DFT results

Compound  Symmetry  Theory  Result  expt.
Bi14CrO24  P1  DFT-HSE06  calculated minimum direct energy gap 3.24 eV  -
BaCu2GeS4  P3121  DFT-HSE06  calculated minimum direct energy gap 2.37 eV; calculated fundamental gap including spin–orbit effects 2.36 eV  band gap 2.49 eV (UV-vis diffuse reflectance)